Within PBEsol, Pb2ZrTiO6 [P4mm] ((110) in-plane biaxial strain of +2.4%, no out-of-plane cell relaxation) is found to have a calculated direct band gap of 2.155 eV.
Within HSE03, a sheet of TiZr2S6 (+2.4% uniaxial strain in its plane, at right angles to a shortest lattice vector, other dimensions held) is found to have a calculated direct band gap of 1.332 eV.
Within PET-OMat-S (machine-learned potential), a sheet of Bi2SbAsSe3Te3 (isotropic in-plane strain of -1%) is found to have a strain energy per atom of 1.332 meV atom⁻¹ and a mean normal membrane stress (tension positive) of -0.705 N/m.
Al5As3Sb2 [R3m] was studied in PBE, where its conduction-band effective mass equals 0.09 mₑ.
BaCaHf2O6 [Pmm2] (2 GPa) was studied in PBE, where its cell volume per atom equals 14 Å³/atom.
Within PBEsol, Zn7S6Se [Imm2] is found to have a calculated energy band gap of 1.8 eV.
Within PBEsol, ScV3As5 [P-62m] (at 4 GPa) is found to have a cell volume per atom of 22 Å³/atom.
Within PBEsol0, GeSi3 [P3m1] (ε_biax = -1% in the (10-10) plane) is found to have a calculated energy band gap of 1.5 eV.
AgAlTe2 [R3m] was studied in rSCAN, where its calculated energy band gap equals 0.0 eV. In the lab, AgAlTe2 (I-42d) shows a band gap of 2.27 eV (300 K, room-temperature measurement quoted from Tell et al.).
Within vdW-DF-cx, ZrTaNb2N4 [R-3m] is found to have a density of electronic states g(E) within roughly 0.2 eV on either side of the Fermi level of 0.393 states/eV per atom.
Within BKS (force field), alpha-quartz SiO2 [P3121] (+1% biaxial strain in the (11-20) plane) is found to have a cell volume per atom of 13 Å³/atom. Experiment gives unstrained SiO2 (P3221) a volume of 12.58 Å³/atom (298 K, diffraction).
Within PBE, NaLiHg [P-6m2] is found to have a ΔHf of -0.2 eV atom⁻¹.
Within r2SCAN, a sheet of AlCl3 is found to have a lowest zone-center optical phonon frequency (negative if imaginary) of 116.1 1/cm.
LaRhSi3 [I4mm] (+1.2% shear strain between [100] and [001]) was studied in PET-MAD-S 1.6 (machine-learned potential), where its strain energy per atom equals 0.582 meV atom⁻¹ and its σ_shear equals 0.834 GPa.
AlZrN2 [R-3m] was studied in PET-MAD-S 1.6 (machine-learned potential), where its ΔHf equals -1.5 eV atom⁻¹.
Ba3SnTi2O9 [Cmmm] was studied in PBEsol (remark: doubtful), where its directional harmonic mean hole mass ⟨1/mh*⟩⁻¹ equals 1.227 mₑ.
HgCdSe2 [P3m1] was studied in MACE-MPA-0 (machine-learned potential), where its lowest zone-center optical phonon frequency (negative if imaginary) equals 28.62 1/cm.
Sn3As2 [Pn-3m] was studied in LAK, where its calculated energy band gap equals 0.0 eV.
Within rigid-ion Morse (force field), Ti2GeO6 [C222] ([100] axis strained uniaxially by +1.2%) is found to have a strain energy per atom of 0.559 meV atom⁻¹ and a uniaxial stress (+ tensile, − compressive) of 0.813 GPa.
Within PBE+D3(BJ), CdPb4Se5 [I-4m2] (remark: doubtful: it includes the strain energy of another functional's geometry) is found to have a ΔHf of -0.3 eV atom⁻¹.
Hf3ZrC3N [Pmmm] was studied in rSCAN (remark: doubtful: it includes the strain energy of another functional's geometry), where its ΔHf equals -1.4 eV atom⁻¹.
ZrSiCSn [P3m1] was studied in PET-OMat-S (machine-learned potential) (remark: doubtful: the cell's symmetry or starting geometry may have kept it from a lower structure), where its ΔHf equals 0.4 eV atom⁻¹.
Within PBE, Ca4BiAs [I4mm] (at 1 GPa) is found to have a cell volume per atom of 30 Å³/atom.
Within r2SCAN, WReS2Se2 [Pm] (+3% biaxial strain in the (001) plane) is found to have a density of electronic states g(E) within roughly 0.4 eV on either side of the Fermi level of 0.393 states/eV per atom.